- F₅Mo (C2/m): OFR2 Mo spin magnetic moment ms 0.44 μ_B
- FeLiO₄P (Pnma): MS2 V/N 10.3 Å^3/atom; vs experimental value: volume 10.41 Å³/atom (293 K, diffraction)
- L12 FePd3 (Pm-3m): r²SCAN+rVV10 Fe spin magnetic moment ms 3.56 μ_B, Pd spin magnetic moment ms 0.36 μ_B; vs experimental value: ordered moment 2.73 μB (Cu3Au type, for Fe, 300 K, neutron diffraction and magnetization), ordered moment 0.51 μB (powder, for Pd, 300 K, neutron diffraction with magnetization)
- yttrium aluminum garnet (Al₅O₁₂Y₃): r2SCAN B0 188 GPa; vs experimental value: bulk modulus 185 GPa (garnet, single crystal)
- I₄Si (Pa3̄): PBEsol formation energy from the elements -0.33 eV atom⁻¹; vs experimental value: formation enthalpy -189.5 kJ/mol, or -0.3928 eV/atom (298 K)
- EuO₃Ti (Pm3̄m): PBE+D3 elastic stiffness constant C33 349 GPa, elastic stiffness constant C44 94.9 GPa, elastic stiffness constant C66 94.9 GPa; vs experimental value: C44 116.3 GPa (cubic perovskite, single crystal, 288 K, resonant ultrasound spectroscopy)
- tetragonal SeTl (I4/mcm): HSE06 V/N 29.7 Å^3/atom; vs experimental value: volume 28.02 Å³/atom (diffraction)
- galenobismutite (Bi₂PbS₄): SCAN (remark: it relaxed far from the starting structure) theoretical lowest direct bandgap 1.41 eV
- chalcopyrite As₂CdGe (I4̄2d), lattice parameters and atomic positions from r2SCAN+rVV10: G0W0 from r²SCAN theoretical E_gap 0.42 eV; vs experimental value: band gap 0.53 eV (chalcopyrite, 298 K)
- AlCTi₂ MAX phase: r²SCANh magnetic moment 0.06 μB/atom
- titanite (CaO₅SiTi) (C2/c): HSEsol formation energy from the elements -3.27 eV atom⁻¹; vs experimental value: CaO5SiTi (sphene): formation enthalpy -2603.3 kJ/mol, or -3.3727 eV/atom (298 K)
- inverse spinel In₂MgS₄ (Imma): HSE06+D3 cell length a 7.559 Å, unit cell dimension b 7.475 Å, c-axis length 10.578 Å
- NiO (Fm-3m): BLYP cell length a 4.252 Å; vs experimental value: a = 4.18 Å (NaCl type, phase in directionally solidified NiO-Gd2O3 eutectic, X-ray diffraction)
- beta-O₃U: PBE V/N 16.0 Å^3/atom; vs experimental value: O3U (Pm-3m): volume 18.06 Å³/atom (diffraction)
- CsCl-type BrTl: HSE06 V/N 32.8 Å^3/atom; vs experimental value: volume 31.52 Å³/atom (diffraction)
- F₃MnNa (Pnma): rVV10 orientation-averaged shear modulus G 25.2 GPa, isotropic modulus of elasticity E 67.1 GPa, Poisson's ratio of a randomly oriented polycrystal 0.330, elastic stiffness constant C11 118 GPa, elastic stiffness constant C12 46.7 GPa, elastic stiffness constant C13 55.6 GPa
- Na₂O₇Ti₃ (P2₁/m): HSEsol highest phonon frequency as q → 0 including the nonanalytic term 995 cm^-1
- GdO₃Sc (Pnma): vdW-DF-cx cell length a 5.735 Å, unit cell dimension b 7.907 Å, c-axis length 5.459 Å; vs experimental value: a = 5.745, b = 7.931, c = 5.481 Å (orthorhombic perovskite, Pnma setting, powder X-ray diffraction, on the paper's own axes)
- RuIn3 (P42/mnm): revTPSS theoretical lowest direct bandgap 0.58 eV
- S₃SnZr (Pnma): HSEsol highest phonon frequency as q → 0 including the nonanalytic term 350 cm^-1
- AlZr₃ (Pm3̄m): LDA Zr spin magnetic moment ms 0.00 μ_B
- K4Si23 (Pm-3n): optB86b-vdW longitudinal elastic wave velocity 7.68 km s⁻¹, shear wave velocity 4.60 km s⁻¹, T_Debye 556 K; vs experimental value: Debye temperature 577 K (type-I clathrate)
- orthorhombic AgNbO₃ (Pbcm): r²SCAN0 theoretical E_gap 4.31 eV; vs experimental value: optical gap 2.8 eV (roughly, at an unstated temperature, by optical absorption, on a polycrystal)
- half-Heusler CdLiP: rVV10 cell length a 6.157 Å; vs experimental value: a = 6.087 Å (MgAgAs type)